Simulation summary

2H-SiC [P63mc], -1.2% uniaxial strain along [0001]; DFT-r2SCAN; calculated band gap 2.75 eV [observed: unstrained SiC (2H, P63mc): band gap 3.2 eV]
CsCl-type AuLu; DFT-PBEsol; cell length a 3.478 Å; mass per unit volume 14.67 g/cm^3; nearest-neighbor distance averaged over all atoms 3.012 Å; minimum first-shell coordination distance d_min of Au 3.012 Å; maximum first-shell bond length around gold 3.012 Å [observed: a = 3.495 Å (diffraction)]
CHfOZr [P3m1, trigonal]; DFT-PBEsol; lowest zone-center optical phonon frequency (negative if imaginary) 158.3 cm⁻¹; ρab (phonon-limited, 300 K) 55.81 μΩ·cm; c-axis electron-phonon resistivity at 300 K 29.50 μΩ·cm; electron-phonon mass enhancement parameter λ 0.450; electronic mean free path at T = 300 K 6.141 nm
Al₂CoCu [Fm3̄m, cubic]; DFT-r2SCAN; DOS near EF (about ±0.2 eV) 0.507 states/eV per atom; mean Fermi speed 5.603 10⁵ m/s; isotropically averaged Drude plasma energy 6.294 eV; orientation-averaged ρλ product 7.881 10⁻¹⁶ Ω m²
GeO₄Ti [Cmmm, orthorhombic]; SevenNet-0 (machine-learned potential); volume 10.3 Å3/atom
Ni₃S₂Sc₂ [R3̄m, rhombohedral]; DFT-PBEsol; E_form -0.85 eV atom⁻¹
Al₃Hf [I4/mmm, tetragonal], cell parameters taken from TiAl₃; DFT-PBEsol (remark: doubtful); c-axis electron-phonon resistivity at 300 K 8.297 μΩ·cm
CTaTi [R3m, rhombohedral]; DFT-r2SCAN; volume 13.5 Å3/atom